r²SCAN run on Y3Sc2Ru2 [C2/m] finished: shortest Sc–Ru bond length = 2.58 angstrom, shortest Y–Ru bond length = 2.91 angstrom
r2SCAN+rVV10 run on RbBr2F [P4/mmm] finished: volume per atom = 28.8 Å³ per atom
r²SCAN run on Ga1 Ru4 Ti3 [Pmmm] finished: interband part of Im ε(ω) at a photon energy of 0.5 eV = 36, interband part of Im ε(ω) at a photon energy of 0.75 eV = 12, interband part of Im ε(ω) at a photon energy of 1 eV = 8.9, interband part of Im ε(ω) at a photon energy of 1.25 eV = 8.8, interband part of Im ε(ω) at a photon energy of 1.5 eV = 20, interband part of Im ε(ω) at a photon energy of 2 eV = 33
r²SCAN run on As2 Cd2 Mg1 [P-3m1] finished: shortest Cd–As bond length = 2.71 angstrom, shortest Mg–As bond length = 2.90 angstrom
r²SCAN run on Co1 Ti5 Zn4 [P4/mmm] finished: plasma frequency = 2.90 eV, Fermi velocity vF (rms) = 3.38 ×10⁵ m/s, ρ0 × λ = 22.2 ×10⁻¹⁶ Ω m², minimum plasma frequency = 1.42 eV, maximum plasma frequency = 3.41 eV, ρλ product along the best axis = 16.2 ×10⁻¹⁶ Ω m²
r2SCAN+rVV10 run on Na6SrBr8 [Fm-3m] finished: shortest Na–Br bond length = 2.97 angstrom, shortest Sr–Br bond length = 3.00 angstrom
r²SCAN run on Ca1 Pd1 Y1 [I4mm] finished: reflectance (λ = 450 nm) = 42 %, reflectance (λ = 550 nm) = 58 %, reflectance (λ = 633 nm) = 65 %, reflectance (λ = 650 nm) = 66 %
r²SCAN run on Ga6 Ni4 Sr1 [P-6m2] finished: volume-normalized absorption cross section of a small nanosphere in water (400–700 nm) = 20 μm²/μm³, volume-normalized absorption cross section of a small nanosphere in water (700–1350 nm) = 3.9 μm²/μm³
r²SCAN run on Ag1 Mg4 Y1 [P-62m] finished: average Bader charge of Y = 1.33 e, average Bader charge of Mg = 0.53 e, average Bader charge of Ag = -3.30 e
r²SCAN run on Si3 Zr5 [I4/mcm] finished: elastic shear modulus = 60.7 GPa, Young's modulus E = 158 GPa, ν = 0.30, density ρ = 5.91 g/cc, K = 131 GPa, AU = 1.2 [expt.: Si3 Zr5 (P63/mcm): Young's modulus 220 GPa; Si3 Zr5 (hexagonal, P63/mcm): density 5.88 g/cm³ (theoretical density)]
r²SCAN run on Ni9In2Ga [P4/mmm] finished: volume per atom = 12.1 Å³ per atom
r2SCAN+rVV10 run on C16H16N6 [P21/c] finished: average electron effective mass = 2.80 m_0
r2SCAN+rVV10 run on SrLaAgTeSe2 [Cmcm] finished: first-order pressure coefficient of the electronic gap = 10.9 meV/GPa, calculated band gap volume deformation potential = -0.40 eV, calculated change in the smallest direct energy gap per unit volumetric strain = -0.67 eV, K = 36.9 GPa
r²SCAN run on Ag5 Al1 Zn4 [P4/mmm] finished: interband part of Im ε(ω) at a photon energy of 0.5 eV = 52, interband part of Im ε(ω) at a photon energy of 0.75 eV = 14, interband part of Im ε(ω) at a photon energy of 1 eV = 8.2, interband part of Im ε(ω) at a photon energy of 1.25 eV = 4.7, interband part of Im ε(ω) at a photon energy of 1.5 eV = 5.6, interband part of Im ε(ω) at a photon energy of 2 eV = 14
r2SCAN+U run on Cl8 Co3 Na2 [R-3m] finished: Co 3d PDOS per atom integrated over occupied states = 7.2, VBM-referenced center of mass of the occupied Co 3d partial DOS = -2.86 eV, Cl 3p PDOS per atom integrated over occupied states = 5.6, VBM-referenced center of mass of the occupied Cl 3p partial DOS = -1.90 eV
r2SCAN+U+rVV10 run on V(C4O4)F·2H2O [P2_1/c] finished: volume per atom = 9.9 Å³ per atom [expt.: volume 10.15 Å³/atom (295 K, diffraction)]